First-principles data

Crystal & Symmetry & System & expt. & Functional & Remark & Result \\
\hline
orthorhombic potassium vanadium oxide KVO₃ & Pbcm, #57 & - & refractive index = 1.901 (at 589 nm, greatest principal value), size of the birefringence = 0.142 & BLYP & of the electrons alone, at long wavelengths & refractive index (RI) 1.76; birefringence Δn 0.167 \\
monoclinic cadmium phosphide CdP₄ & P2₁/c, #14 & on the r2SCAN structure & band gap = 0.91 eV & HSE06 with spin-orbit coupling & - & theoretical energy band gap 1.03 eV \\
monoclinic niobium fluoride NbF₅ & C2/m, #12 & - & formation enthalpy = -1814 kJ/mol (MoF5 type) & BLYP & it relaxed far from the starting structure & heat of formation -3.24 eV per atom \\
orthorhombic Ag₂Nb(S₂)(P₂S₆) & Pnma, #62 & - & volume = 20.92 Å³/atom (diffraction) & B3LYP & - & V/N 23.5 Å^3/atom \\
TeCl4 & C2/c & - & formation enthalpy = -77.4 kcal/mol (298 K) & HSEsol & - & heat of formation -0.65 eV per atom \\
γ-CsPbI₃ & Pnma, #62 & - & a = 8.864, b = 12.484, c = 8.578 Å (295 K, diffraction, on the paper's own axes) & DFT-LDA & - & a-axis lattice constant 8.943 Å; b-axis length 12.207 Å; lattice parameter c 7.933 Å \\
cubic ytterbium titanium oxide Yb₂Ti₂O₇ & Fd3̄m, #227 & - & ordered moment = 0.87 μB (for Yb, neutron powder diffraction) & r2SCAN+D3 & - & spin moment per Yb atom 0.90 Bohr magnetons \\
shandite Co₃Sn₂S₂ & - & - & ordered moment = 0.3 μB (rhombohedral shandite, for Co, earlier transport measurements as cited) & BLYP & - & spin moment per Co atom 0.37 Bohr magnetons \\
NaClO3 & P213 & - & volume = 14.12 Å³/atom (diffraction) & GGA-PBE & - & V/N 15.1 Å^3/atom \\
LuRh₂ Laves phase & - & - & - & PBE+D3 & - & magnetization M 0.00 Bohr magnetons per atom \\
cubic K₂Zn(CN)₄ & Fd3̄m, #227 & - & - & LAK & - & shear modulus of a randomly oriented polycrystal 1.83 GPa; polycrystalline Young's modulus E 5.35 GPa; polycrystalline Poisson's ratio ν 0.462; elastic tensor component C11 30.7 GPa; elastic tensor component C12 19.8 GPa; elastic tensor component C13 19.8 GPa \\
NaI & Fm-3m & on the r2SCAN+rVV10 structure & optical gap = 5.6 eV (lowest absorption peak) & r2SCAN+rVV10 with independent particles and G0W0's gap, where absorption reaches 1 per μm & - & theoretical optical (excitonic) gap 6.24 eV \\
tetragonal zirconium oxide ZrO₂ & P4₂/nmc, #137 & on the r2SCAN structure & band gap = 5.8 eV (tetragonal) & r2SCAN with independent particles and G0W0's gap, where absorption reaches 1 per μm & by direct transitions alone, 0.09 eV above the indirect gap & theoretical optical (excitonic) gap 6.15 eV \\
monoclinic Ca₄PrO(BO₃)₃ & Cm, #8 & - & - & r2SCAN+rVV10 & - & heat of formation -3.24 eV per atom \\
Cs3Sb2Br9 & P-3m1 & - & a = 7.896, c = 9.699 Å (trigonal layered halide perovskite, synchrotron powder XRD) & optB86b-vdW & - & a-axis lattice constant 7.837 Å; lattice parameter c 9.689 Å \\
Ni2TiSn & Fm-3m & - & a = 6.089 Å (AlCu2Mn type, powder) & r²SCAN & - & a-axis lattice constant 6.076 Å \\
orthorhombic nickel vanadium oxide Ni₃V₂O₈ & Cmce, #64 & - & volume = 10.70 Å³/atom (diffraction) & vdW-DF3-opt2 & - & V/N 10.5 Å^3/atom \\
La4Ni3O10 & Cmce & - & - & AM05 & - & magnetization M 0.00 Bohr magnetons per atom \\
cubic Laves phase GdIr₂ & - & - & - & r²SCAN & - & crystal cohesive energy 6.90 eV per atom \\
monoclinic CaFeSi₂O₆ & C2/c, #15 & - & a = 9.851, b = 9.021, c = 5.252 Å (powder XRD, on the paper's own axes) & revTPSS & - & a-axis lattice constant 9.928 Å; b-axis length 8.964 Å; lattice parameter c 5.225 Å; β angle 104.11 degrees \\
MnAl2O4 spinel & Fd-3m & - & C44 = 124.9 GPa (single crystal, Brillouin scattering) & rVV10 & - & elastic tensor component C33 253 GPa; elastic tensor component C44 90.9 GPa; elastic tensor component C66 90.9 GPa \\
hcp Cd & P63/mmc & - & volume = 21.59 Å³/atom (diffraction) & r2SCAN0 & - & V/N 21.7 Å^3/atom \\
alpha′-NaV₂O₅ & - & - & optical gap = 0.9 eV (single crystal, 300 K, ellipsometry) & r2SCAN0 & - & theoretical energy band gap 2.43 eV \\
half-Heusler NbFeSb & - & - & - & BEEF-vdW & - & V/N 17.8 Å^3/atom \\